Crystal	Symmetry	System	Functional	Mean atomic volume [Å3/atom]	measured
tetragonal PtAl$_4$Ge	P4/mmm	-	HSE12s	17.8	-
trigonal GeBi$_4$Te$_7$	P-3m1	-	r2SCAN+rVV10	33.5	-
CdZnGeSe4	I-4	-1.2% uniaxial strain along [100]	PET-MAD-S 1.6+D3(BJ) (machine-learned potential)	25.0	-
Sr3VO4	P2/c	-	HISS	15.0	-
Zn3Ga2	P-3m1	-	DFT-r2SCAN	17.4	-
rhombohedral Ga$_3$Al$_2$PSb$_4$	R3m	-	DFT-r2SCAN	27.4	-
monoclinic Sr$_2$Ag$_4$AlPbGe$_2$	C2	-	DFT-r2SCAN	22.9	-
Cu2SiO4	I-42d	-0.8% biaxial strain in the (001) plane	DFT-HSE06	11.3	-
cubic HfO$_2$	Pa-3	-	DFT (LDA)	11.1	HfO2 (P21/c): volume 11.53 Å³/atom (diffraction)
orthorhombic Zn$_3$SeTe$_2$	Pmm2	-	PET-MAD-S 1.6 (machine-learned potential)	26.5	-
Rh	R-3m	-	GFN1-xTB (tight binding)	14.3	Rh (Fm-3m): volume 13.75 Å³/atom (diffraction)
orthorhombic Hf$_3$Ti$_2$In	Cmmm	-	HISS	20.6	-
rhombohedral SnAsS$_3$	R-3	-	r2SCAN+rVV10	25.5	-
rhombohedral Zn$_3$CdO$_8$	R-3	-	MACE-MPA-0 (machine-learned potential)	10.9	-
cubic Rb$_2$NaZnF$_6$	Fm-3m	-	DFT-r2SCAN	14.9	-
chalcopyrite BeSiN$_2$	I-42d	at 7.5 GPa	DFT-r2SCAN	8.1	BeSiN2 (Pna21) at ambient pressure: volume 8.36 Å³/atom (diffraction)
rhombohedral Sr$_2$AuO$_2$Cl	R-3m	-	DFT-r2SCAN	22.2	-
orthorhombic KNa$_2$AuO$_2$	Pnnm	-	DFT-HSE06	18.2	volume 18.71 Å³/atom (diffraction)
AlRh2Si	P4/mmm	-	DFT-r2SCAN	13.1	-
monoclinic Ag$_3$SbS$_2$Se$_2$	C2	-	DFT-PBEsol	24.8	-
monoclinic Fe$_2$Al$_3$Ga	C2	+0.5% biaxial strain in the (001) plane	DFT-r2SCAN	12.7	-
tetragonal HfV$_2$O$_4$	I4$_1$/amd	-	DFT-PBEsol	10.0	-
CuGaSn	F-43m	-	rSCAN	18.9	-
monoclinic WP$_2$	C2/m	-	HSEsol	14.2	volume 14.60 Å³/atom (diffraction)